{"formula": "SnPt3S2Se6", "case": "sheet", "xc": "HSEsol+SOC", "remark": "doubtful", "ionization potential [eV]": 6.1}
{"formula": "HfW3N2", "sg": "P4mm", "case": "fluorine atom occupying a nitrogen lattice site (next to 4 Hf and 2 W), 1 in 8", "xc": "r2SCAN", "electronic density of states near the Fermi level (within about 0.4 eV) [states/eV per atom]": 0.371}
{"formula": "In5GaP2Sb4", "sg": "Cm", "xc": "HSE06", "calculated bandgap [eV]": 0.2}
{"formula": "Cs2RbScF6(110) surface", "sg": "Fm-3m", "case": "6.6 Å film", "xc": "HSE06", "calculated minimum direct energy gap [eV]": 7.053}
{"formula": "La3Fe2N3P2(100) surface", "sg": "I4/mmm", "case": "5.6 Å film", "xc": "HISS", "net magnetization [μB per atom]": 0.5}
{"formula": "CaPtGa2(010) surface", "sg": "Cmcm", "case": "5.0 Å film", "xc": "HSE06", "calculated bandgap [eV]": 0.0}
{"formula": "CaPbSn2S4", "sg": "Imma", "xc": "PBEsol", "V/N [Å³/atom]": 24}
{"formula": "BaCaPt", "sg": "P4/nmm", "xc": "r2SCAN", "formation energy from the elements [eV/atom]": -0.7}
{"formula": "LaRh2(10-10) surface", "sg": "P6_3/mmc", "case": "13.9 Å film", "xc": "rev-vdW-DF2", "electronic density of states near the Fermi level (within about 0.2 eV) [states/eV per atom]": 0.926}
{"formula": "Sc4Rh2CoPd", "sg": "R-3m", "case": "neutral interstitial boron atom, 32-atom cell, from the pure elements", "xc": "PBEsol", "E_f [eV]": 1.1}
{"formula": "BaBi2F12", "sg": "P-1", "xc": "r2SCAN+D3(BJ)", "remark": "doubtful", "orientationally averaged effective hole mass (harmonic average) [m₀]": 7.673}
{"formula": "BaSrAg2Zn2(11-20) surface", "sg": "P-3m1", "case": "6.9 Å film", "xc": "HSE06", "work function φ [eV]": 2.9}
{"formula": "CdS", "sg": "P4_2/mnm", "xc": "r2SCAN", "calculated density [g cm⁻³]": 4.486, "unit cell dimension a [angstrom]": 7.134, "cell parameter along the c axis [angstrom]": 4.203, "mean Cd–neighbor distance (4 nearest neighbors) [angstrom]": 2.552, "measured": "CdS (greenockite, P63mc): density = 4.9 g/cm³ (298 K)"}
{"formula": "CdClI", "sg": "P21/m", "case": "sheet, 3 layers", "xc": "HSE06+D3", "calculated minimum direct energy gap [eV]": 3.666}
{"formula": "Sc3Ru2Au", "sg": "P4/mmm", "case": "neutral interstitial carbon atom, 24-atom cell", "xc": "PBEsol", "electronic density of states near the Fermi level (within about 0.4 eV) [states/eV per atom]": 0.480}
{"formula": "Y4Ir2Pd", "sg": "R-3m", "xc": "r2SCAN", "unit cell dimension a [angstrom]": 4.833, "cell parameter along the c axis [angstrom]": 23.67}
{"formula": "Ga3AlN4(11-20) surface", "sg": "R3m", "case": "6.3 Å film", "xc": "LDA", "remark": "doubtful: it includes the strain energy of another functional's geometry", "surface energy per unit area [J/m^2]": 2.2}
{"formula": "NbPtGe", "sg": "P-6m2", "case": "neutral germanium on the niobium site, 36-atom cell", "xc": "LAK", "electronic density of states near the Fermi level (within about 0.4 eV) [states/eV per atom]": 0.564}
{"formula": "TaMoW2Se8", "sg": "Pmm2", "xc": "MACE-MPA-0 (machine-learned potential)", "remark": "doubtful: it includes the strain energy of another functional's geometry", "energy of mixing ΔE_mix (reference states: TaW3Se8 and TaMo3Se8, both in space group Pmm2) [meV atom⁻¹]": -1.469}
{"formula": "Ca2Al3Si4", "sg": "P2_1", "xc": "SCAN+rVV10", "electronic density of states near the Fermi level (within about 0.4 eV) [states/eV per atom]": 0.334}
{"formula": "SrNi2Ga2", "sg": "P4/nmm", "case": "(100) surface, 4.2 Å film", "xc": "OFR2", "remark": "doubtful: it includes the strain energy of another functional's geometry", "surface energy per unit area [J/m^2]": 1.0}
{"formula": "Sc8Se3S4", "sg": "C2/m", "xc": "OFR2", "electronic density of states near the Fermi level (within about 0.4 eV) [states/eV per atom]": 0.535}
{"formula": "CoNiCu3Al5", "sg": "P4mm", "xc": "rMS-RPBEl", "electronic density of states near the Fermi level (within about 0.4 eV) [states/eV per atom]": 0.217, "spin polarisation in the vicinity of the Fermi level [%]": 8.20, "largest local magnetic moment (spin contribution) [μ_B]": 0.760}
{"formula": "LaPdSi2", "sg": "Cmcm", "xc": "PET-OMat-S (machine-learned potential)", "bulk modulus K [GPa]": 100}
{"formula": "SrRh4Ga6", "sg": "P-6m2", "case": "neutral interstitial hydrogen atom, 33-atom cell, from the pure elements", "xc": "HSE06", "remark": "doubtful: it includes the strain energy of another functional's geometry", "E_f [eV]": -0.1}
{"formula": "Al5P4Sb", "sg": "I-4", "case": "neutral native phosphorus interstitial, 40-atom cell", "xc": "DD-r2SCANH", "calculated width of the largest electronic gap close to EF [eV]": 1.148, "calculated ε(lowest unoccupied) − ε(highest occupied) [eV]": 1.148, "net spin magnetisation per cell [μ_B]": 1, "largest local magnetic moment (spin contribution) [μ_B]": 0.285}
{"formula": "NiNbO4", "sg": "C2/m", "xc": "MACE-MPA-0 (machine-learned potential)", "remark": "without LO-TO splitting", "top zone-centre optical mode [cm^-1]": 842}
{"formula": "Co5Pd", "sg": "P4/mmm", "case": "(110) surface, 3.6 Å film", "xc": "PBEsol", "nearest-neighbor distance averaged over all atoms [angstrom]": 2.331, "vertical distance between the film's topmost and bottommost nuclei [angstrom]": 2.013, "separation of the closest pair of atoms [angstrom]": 2.281}
{"formula": "rutile (TiO2)", "xc": "r2SCAN", "modulus of rigidity (Hill average) [GPa]": 119.9, "Hill-averaged Young's modulus [GPa]": 307.5, "elastic tensor component C11 [GPa]": 292.2, "elastic tensor component C12 [GPa]": 199.2, "elastic tensor component C13 [GPa]": 165.8, "elastic tensor component C33 [GPa]": 516.5, "measured": "shear modulus = 111.6 GPa (Hill average of measured elastic constants), Young's modulus = 290 GPa (rutile), C11 = 266 GPa (rutile, single crystal), C12 = 177.96 GPa (rutile, single crystal, 298 K), C13 = 149.57 GPa (rutile, single crystal, 298 K), C33 = 479 GPa (rutile, single crystal)"}
{"formula": "NiAl5", "sg": "P-3m1", "xc": "r2SCAN", "formation energy from the elements [eV/atom]": -0.1}
{"formula": "BaMgAg", "sg": "I4/mmm", "xc": "HSE06", "remark": "doubtful: it includes the strain energy of another functional's geometry", "formation energy from the elements [eV/atom]": -0.2}
{"formula": "CaP2N4", "sg": "Cc", "case": "molybdenum atom occupying a phosphorus lattice site (site 2 of 2), 1 in 8", "xc": "N12", "remark": "doubtful: differences from other cells or methods may come from unequal k-meshes, smearings or other settings", "largest local magnetic moment (spin contribution) [μ_B]": 0.642}